DFT results

[Mo(OH)<sub>3</sub>(H<sub>2</sub>O)<sub>3</sub>]⁺(aq), distorted octahedral, triplet / ωB97M-V/SMD//B3LYP-D4 with no outer waters / IAO charge on Mo: 1.73 e / mean IAO charge of the aqua ligands: 0.19 e / IAO charge per coordinated OH group (avg.): -0.44 e / IAO charge on the most positive H: 0.448 e / Mo spin population: 1.89
amorphous InGaZnO4 (cooled at 3 K/ps), O atom (bonded to 1 In and 2 Ga; 3.46 Å from the defect) at interstitial H (charge -1; as a hydroxyl; nearest metals Ga at 2.4 Å, In at 2.5 Å, In at 2.8 Å, In at 3.2 Å and Zn at 3.3 Å) / LAK on r2SCAN geometries (remark: such values missed their lab check; a learned potential made the glass; it may ionize in a larger cell; metals trap two of the electrons, and in HSE06 such forms are almost never as stable as charge +1; includes a lasting rearrangement of the glass) / C_Q(¹⁷O): 4.55 MHz
silicon (Si), Pd<sub>Si</sub> center, charge +1, spin 1/2, about C3v symmetry, nucleus: Si with 4 Si at 2.34 to 2.35 Å, 2.34 Å from the atom with the most spin, mean of 3 alike / HSE06 (remark: the isotropic part lacks core polarization) / ²⁹Si principal hyperfine coupling constant (smallest in magnitude): 0.83 MHz / intermediate-magnitude principal value of the ²⁹Si hyperfine tensor: 5.00 MHz / largest-magnitude principal value of the ²⁹Si hyperfine tensor: 6.41 MHz
S-doped (10-12)[1-210] symmetric tilt GB in hcp Ru, 1 solute atom per 0.69 nm² / r2SCAN (remark: not checked against measurements) / solute segregation energy at the fracture surface, lowest-energy site of both surfaces, relative to a substitutional site in bulk Ru (negative means attraction to the surface): -4.80 eV
oxygen vacancy in 3:2:1 amorphous In-Ga-Zn oxide (In:Ga:Zn cation ratio), averaged over the O sites of 2 In + 2 Ga type / r2SCAN (remark: a learned potential made the glass; not checked against measurements) / ΔE vs the average O site for the +2 charge state: -0.05 eV
gaseous SnFBr3, name: tribromofluorotin / PBE0-D3(BJ)//ωB97X-D3(BJ) (remark: not checked against measurements) / vertical IP: 10.79 eV / adiabatic IP: 10.46 eV / vertical electron affinity: 1.60 eV / adiabatic electron affinity E<sub>ea</sub>: 2.69 eV / anion vertical electron detachment energy (VEDE): 3.50 eV
m-phase HfO<sub>2</sub> (P21/c), uncompensated V_O site fraction 1.56%, Hf<sub>32</sub>O<sub>63</sub> supercell in its lowest-energy orientation, clamped to the 0% biaxially strained (111) plane of the polar phase / HSE06 on r2SCAN+rVV10 geometries (remark: not checked against measurements; the monoclinic phase is strongly distorted) / offset of the highest occupied level from that of the polar Pca2_1 film, aligned at the anions: 0.05 eV / E<sub>CBM</sub> − E<sub>CBM</sub>(polar Pca21 film), aligned at the anions: 0.08 eV
amorphous SiO2 with 4.1 F per nm², C atom (in C2H6Al; bonded to 3 H and Al; one of 2 alike) of reacted AlMe3 (split into C2H6Al (on F and O) and CH3 (on Si)), coverage 0.69 per nm² / r2SCAN ΔSCF on r2SCAN+rVV10 geometries (remark: not checked against measurements; one small patch, and a learned potential made the glass; the surface is metastable, as it has a lower form; other products may be lower) / C 1s core-electron binding energy shift (ΔCEBE) relative to C attached to 3 H and Al in an isolated Al(CH3)3 molecule: 0.09 eV / initial-state C 1s CLS (ref.: C bonded to 3 H and Al in gas-phase TMA, AlMe3): 0.54 eV / final-state (screening) part of the C 1s shift (relative to C bonded to 3 H and Al in gaseous AlMe3): -0.45 eV
amorphous In-Ga-Zn oxide (In:Ga:Zn = 2:2:1), In atom (bonded to 6 O at 2.10 to 2.35 Å), defect-free, quenched sample 1 / HSE06 on r2SCAN geometries (remark: such values missed their lab check, which had only other elements; a learned potential made the glass; the sign means little, as η is near 1) / ¹¹⁵In quadrupolar coupling constant C_Q: -139 MHz
Si dangling bond (backed by two N and one O) with B in place of the Si near the interface of Si4O5N2 on Si(001), 1.9 Å into the a-Si<sub>4</sub>O<sub>5</sub>N<sub>2</sub> from interface 1 / HSE06 (remark: one site in one model; not checked against measurements) / passivation reaction energy (negative if exothermic) exchanging atoms with α-rhombohedral B and Si (Fermi level at mid-gap of Si): -0.15 eV
RuCp2 adsorbed on amorphous HfO2 with 6.7 F per nm², undissociated, 0.84 molecules/nm² / r2SCAN+rVV10 (remark: one small patch, and a learned potential made the glass; the surface is metastable, as it has a lower form) / E<sub>def</sub>(surface): 0.26 eV / adsorbate preparation energy: 0.16 eV / interaction energy of the deformed adsorbate and surface: -1.52 eV / E<sub>ads</sub>,nl (nonlocal dispersion part of the adsorption energy): -0.69 eV
4H-silicon carbide, O<sub>C</sub>–H<sub>i</sub> pair, 4H polytype, charge -1, C1 symmetry, local vibrational mode: the 3rd highest of 4, a bend or wag of H across its bonds to Si and Si / HSE06 at r2SCAN's lattice / harmonic wavenumber ν̃: 1234 cm-1
the aqueous cleavage of the Si-N bond of SiF3-NHSiH3 (a cluster model of silicon nitride) by HCl, 3 further explicit waters, etchant at 1 mol/L, its parts already together, associative path / r2SCAN-D4/SMD//B3LYP-D4 (remark: this method missed its lab check; the change with temperature is unreliable; ωB97M-V's Si-N barriers are far below those from measured etch rates) / log10 k (Eyring, per bond, k in s⁻¹, 80 °C, 1 M preassociated etchant): 3.5
a-InGaZnO (In:Ga:Zn = 2:3:1), Zn atom (bonded to 4 O; 3.61 Å from the defect) at an O vacancy (charge 0; the missing O was bonded to 1 In and 2 Ga; nearest metals In at 1.4 Å, Ga at 2.0 Å, Ga at 2.5 Å, Zn at 3.5 Å and Ga at 3.5 Å) / LAK on r2SCAN geometries (remark: such values missed their lab check; a learned potential made the glass) / zinc-67 quadrupolar coupling C_Q: -23.1 MHz
bare RuAl(110), surface Al atom (bonded to 6 Ru and 4 Al, and to Ta of the adsorbate; 0.1 Å below the adsorbate-free surface's top heavy atom; one of 2 alike) beside intact adsorbed Ta(NMe2)5, coverage 1.00 per nm² / PBEsol ΔSCF on r2SCAN+rVV10 geometries (remark: its lab check passed, but had no case like this; at best metastable, as a reacted form is lower) / ΔBE(Al 2p3/2) vs. the substrate peak: 0.12 eV
germanium-doped R3m InGaZnO<sub>4</sub> with a dopant concentration of 3.1×10²¹ cm⁻³ (25% of the gallium sites), gallium and zinc occupying different crystal layers, neutral dopant superlattice, r2SCAN cell parameters of the undoped host, SOC excluded / LAK on r2SCAN geometries (remark: not checked against measurements) / E<sub>F</sub> − E<sub>C</sub> (rigid-band approximation, undoped host at the same electron concentration): 1.952 eV / DOS at the Fermi level in the rigid-band approximation (undoped host, same electron density): 3.4e+21 per eV per cm³
model 2 of the a-SiO<sub>2</sub>/a-InGaZnO<sub>4</sub> interface with a nearby oxygen vacancy, d = 5.7 Å from interface 1 into a-SiO<sub>2</sub>, local coordination 2 × Si / TASK (remark: one site in one model; the same calculation in HSE06 missed its lab check) / (+2/0) charge transition level above the VBM of amorphous InGaZnO<sub>4</sub>: 1.14 eV
surface decomposition of CH<sub>3</sub>N(CH<sub>2</sub>)CHCH(CH<sub>3</sub>)O* to CH<sub>3</sub>CH(O)CHN(CH<sub>2</sub>)CH<sub>2</sub>* + H* on the Si termination of NiSi<sub>2</sub>(111) / optB88-vdW//rev-vdW-DF2 (remark: not checked against measurements) / reaction energy at infinite separation of the adsorbed species: -0.05 eV
gas-phase ion-pair formation e⁻ + IrCp(PF3) → IrCp⁺ + PF3⁻ + e⁻ / PBE0-D3(BJ)//ωB97X-D3(BJ) (remark: not checked against measurements; a ground state's spin is unsure) / thermochemical reaction threshold ΔE(0 K): 9.59 eV
gaseous Zr(NMe2), name: (dimethylamido)zirconium / B2GP-PLYP-D3(BJ)//ωB97X-D3(BJ) (remark: not checked against measurements; a ground state's spin is unsure) / vertical IP: 5.71 eV / first adiabatic ionization energy (cation relaxes to a rearranged structure): 5.65 eV / vertical electron affinity: 0.22 eV
formation of [Zr(C<sub>2</sub>H<sub>5</sub>NO<sub>2</sub>)(OH)<sub>2</sub>(H<sub>2</sub>O)<sub>4</sub>]²⁺ from [Zr(OH)<sub>2</sub>(H<sub>2</sub>O)<sub>6</sub>]²⁺ and C<sub>2</sub>H<sub>5</sub>NO<sub>2</sub> with release of 2 H<sub>2</sub>O in aqueous solution, ligand, in any protonation state: glycinate / ωB97M-V/SMD//B3LYP-D4 with no outer waters (remark: not checked against measurements, and ωB97M-V/SMD's mean absolute error on binding constants is 8.1 log units) / log10 equilibrium constant (25 °C): 6.9 / standard-state reaction Gibbs free energy (25 °C): -39.2 kJ mol⁻¹
Rh substituting for one Co atom at a depth of 0.7 Å in Si-terminated CoSi<sub>2</sub>(111) / BEEF-vdW on rescaled rev-vdW-DF2 geometries (remark: the same calculation in rev-vdW-DF2 missed its lab check on pure metals; the thin clean slab is slightly more stable with its upper planes slid) / incorporation energy of Rh in place of Co with respect to crystalline Rh and ferromagnetic crystalline Co: -0.32 eV / energy of segregation from the corresponding site 3.8 Å deep to this site (negative if favorable): -0.38 eV
appearance of H⁺ from gaseous RuHF3 under electron impact (co-products: RuF3 + 2 e⁻) / PBE0-D3(BJ)//ωB97X-D3(BJ) (remark: not checked against measurements; a ground state's spin is unsure) / thermochemical reaction threshold ΔE(0 K): 15.78 eV
isolated neutral Fe–Rh atom pair, lowest state identified, atoms colliding head-on, vs. initial relative kinetic energy / scalar-relativistic CCSD(T) (remark: not checked against measurements; less sure, as one determinant describes the pair poorly) / classical turning point at 1 eV: 1.675 Å / classical turning point at 3 eV: 1.602 Å / classical turning point at 10 eV: 1.439 Å
aqueous [MoO<sub>2</sub>(OH)<sub>2</sub>(H<sub>2</sub>O)] complex, distorted trigonal bipyramidal, singlet / B3LYP-D4/C-PCM with no outer waters / O-H bond distance (most positive H): 0.971 Å / ZPVE: 149.5 kJ mol⁻¹ / number of atoms coordinated to Mo: 5
palladium (Pd) [Fm-3m, no. 225], neutral V<sub>Pd</sub> center / RPBE on rescaled r2SCAN geometries (remark: not checked against measurements; run without spin, though r2SCAN would give the crystal moments) / E<sub>form</sub>: 1.02 eV [measured: Pd (Fm-3m): vacancy formation energy = 1.85 eV (by positron annihilation)]
the gas-phase reaction RhCp(CO)(PH3) → RhCp(PH3) + CO / r2SCAN-D4//PBE0-D3(BJ) (remark: not checked against measurements; a species has a lower, rearranged form) / DH_298 (bond dissociation enthalpy): 260.8 kJ mol⁻¹
hafnium disilicide (HfSi<sub>2</sub>) [Cmcm, no. 63], 0.2 at.% Si-rich / PBEsol + transition-state theory with r2SCAN vibrations (remark: the same calculation in r2SCAN missed its lab check on diffusion in compounds; a lower path may exist) / Arrhenius activation energy of the a-axis net-transport diffusion coefficient (not the tracer one) of Si at 300 °C: 2.54 eV / lg D of Si parallel to a at 100 °C, mass-transport diffusivity rather than tracer diffusivity, D in cm² s⁻¹: -35.1 / lg D of Si parallel to a at 300 °C, mass-transport diffusivity rather than tracer diffusivity, D in cm² s⁻¹: -23.1 / lg D of Si parallel to a at 400 °C, mass-transport diffusivity rather than tracer diffusivity, D in cm² s⁻¹: -19.8
gaseous BN⁺, cation of: boron mononitride / ωB97M-V//ωB97X-D3(BJ) / GS spin multiplicity: 4
gaseous SnH(OMe)3⁻, doublet, anion of: hydridotrimethoxotin / ωB97X-D3(BJ) / ∠(O–Sn–O)_max: 171 deg
α-aluminum oxide, N<sub>i</sub> center, charge 0, spin 1/2, about C1 symmetry, nucleus: O with 4 Al at 1.86 to 1.99 Å, 2.52 Å from the atom with the most spin / DD-PBE0 on HSE06 geometries / ¹⁷O Fermi contact term: -4.71 MHz / ¹⁷O anisotropic hfi parameter (A∥ − a)/2: -1.82 MHz / ¹⁷O quadrupolar coupling constant C<sub>Q</sub>: 2.19 MHz / N↑ − N↓ in the atom's Voronoi cell: 0.009 electrons
encounter complex of SiCl(CH<sub>3</sub>)<sub>3</sub> and SiH<sub>2</sub> preceding the gas-phase insertion that yields CH<sub>3</sub>Si(CH<sub>3</sub>)<sub>2</sub>SiH<sub>2</sub>Cl, 2S+1 = 1 / ωB97X-D3(BJ) / S<sub>rel</sub> (298 K, 1 bar, separated reactants as zero): -130.3 J/(mol K) / net charge of the first reactant fragment from Hirshfeld population analysis: 0.24 e